Simulation summary

zinc-blende cadmium telluride, (110) plane strained biaxially by +1%; PET-OMAD-S+D3(BJ) (machine-learned potential); volume: 33.3 Å³ per atom; vs experiment: unstrained CdTe (F-43m): volume 34.01 Å³/atom (diffraction)
LaSc2In3 in P4/mmm; PBEsol; volume: 24.1 Å³ per atom
BaAuCuZn in No. 160; TM; volume: 23.4 Å³ per atom
Rh4Sn3Pb5 in No. 215; MACE-MPA-0 (machine-learned potential); volume: 23.8 Å³ per atom
ordered TiPtGe0.25Si0.75 in No. 121; r²SCAN; volume: 17.0 Å³ per atom
YTaN2 in No. 194; optB88-vdW; volume: 12.2 Å³ per atom
PbZn3Se2Te2 in No. 6; BEEF-vdW; volume: 30.2 Å³ per atom
ordered BeSn0.5Ge0.5BiAs in No. 5; r²SCAN; volume: 25.1 Å³ per atom